RuPt (space group Pm-3m); GW (G₀W₀@PBEsol); average DOS within approximately ±0.2 eV of the Fermi level 1.489 states/eV per atom; average Fermi velocity 3.666 10⁵ m/s
D019 Fe3Sn (space group P63/mmc); DFT-LDA; average DOS within approximately ±0.2 eV of the Fermi level 0.897 states/eV per atom; spin polarization ratio near the Fermi energy -42.28 %; maximum local spin moment 2.018 μ_B [experimental value: ordered moment = 2.2 μB (for Fe, saturation magnetisation)]
TiMoS2Te2 (space group P3m1); vdW-DF-cx; average DOS within approximately ±0.2 eV of the Fermi level 0.439 states/eV per atom
P2O2Se (space group I4/mmm); DFT-LDA; average DOS within approximately ±0.2 eV of the Fermi level 0.132 states/eV per atom
ordered ZrIn0.5Al0.5 (space group P4/mmm), biaxially strained by +1% in the (100) plane, cell otherwise fixed; HISS; average DOS within approximately ±0.2 eV of the Fermi level 0.473 states/eV per atom; average Fermi velocity 5.568 10⁵ m/s; strain-induced change in total energy 3.451 meV per atom; mean in-plane stress (negative in compression) 2.620 GPa
ScAu2Al (space group Fm-3m); N12; average DOS within approximately ±0.2 eV of the Fermi level 0.458 states/eV per atom; average Fermi velocity 6.644 10⁵ m/s
Cu3AsSe3S (space group R3m), at 1 GPa; HSE06 hybrid DFT; average DOS within approximately ±0.2 eV of the Fermi level 0.131 states/eV per atom
Bi4Se2S (space group R-3m); HISS; average DOS within approximately ±0.2 eV of the Fermi level 0.062 states/eV per atom
TaGe2 (space group Fddd); optB88-vdW; average DOS within approximately ±0.2 eV of the Fermi level 0.378 states/eV per atom
ScHfZnSn (space group P4mm); r2SCAN+rVV10; average DOS within approximately ±0.2 eV of the Fermi level 0.936 states/eV per atom; average Fermi velocity 2.711 10⁵ m/s
Y2PdSn (space group Amm2), on the lattice of Y2PdGe; OFR2; average DOS within approximately ±0.2 eV of the Fermi level 0.524 states/eV per atom; average Fermi velocity 3.381 10⁵ m/s
Y2Ru2Zn (space group Immm); vdW-DF-cx; average DOS within approximately ±0.2 eV of the Fermi level 0.880 states/eV per atom